- ZrTiSnSe6 (P3m1): r²SCAN+D3(BJ) volume 24.6 Å³/atom
- lithium hexafluorotantalate (Fm-3m): vdW-DF3-opt1 volume 14.9 Å³/atom
- barium hydride nitride (P-3m1): PBEsol volume 22.1 Å³/atom; vs expt.: Ba2NH (R-3m): volume = 23.97 Å³/atom (293 K, diffraction)
- RbTlCuAuI4 (C2): r²SCAN0 volume 40.1 Å³/atom
- BeZn4Te5 (I-4m2): r2SCAN volume 27.3 Å³/atom
- α-SnO (P4/nmm): LDA volume 16.5 Å³/atom; vs expt.: volume = 17.46 Å³/atom (diffraction)
- ringwoodite (dimagnesium silicate), (001) biaxial strain, ε = -1.2%: optB88-vdW volume 9.5 Å³/atom; vs expt.: unstrained Mg2SiO4 (Fd-3m): volume = 9.36 Å³/atom (diffraction)
- Na2LiTlI4 (Cmmm), -1% biaxial strain in the (010) plane: r2SCAN volume 34.1 Å³/atom
- Al4N3P (Pm), (001) biaxial strain, ε = -1.5%: r2SCAN volume 12.2 Å³/atom
- InGa3As2Sb2 (Amm2), at a pressure of 4 GPa: HSE06 volume 25.7 Å³/atom
- ordered CdAs0.75P1.25 (P2): PET-OMAD-S (machine-learned potential) volume 22.8 Å³/atom
- Sr3MgAg2 (P4/mmm): PBEsol volume 30.5 Å³/atom
- CaMgAu2 (C2/m): PBEsol volume 21.2 Å³/atom
- ScAlGe (Cmcm): WC volume 17.7 Å³/atom
- Ag3CuIn2 (Pm): HISS volume 18.1 Å³/atom
- CsRbHOCl (P1), -0.75% biaxial strain in the (001) plane: PBEsol volume 26.1 Å³/atom
- La2Ag2SiZn (P3m1): r2SCAN volume 24.1 Å³/atom
- MgHfPt2 (Fm-3m): PET-OMAD-S (machine-learned potential) volume 16.8 Å³/atom
- LaZn3Al (I4mm): GAM volume 20.2 Å³/atom
- AlB2-type vanadium diboride: LDA volume 7.5 Å³/atom; vs expt.: volume = 7.93 Å³/atom (295 K, diffraction)
- La2Ru3Pt (R-3m): BEEF-vdW volume 19.6 Å³/atom
- Sc2CuAgSn2S6 (Cm): HSE06 volume 22.0 Å³/atom
- TaAu3 (P-6m2): HSE06 volume 17.7 Å³/atom
- HfSnO4 (Cmmm), at a pressure of 9 GPa: HSE06 volume 11.8 Å³/atom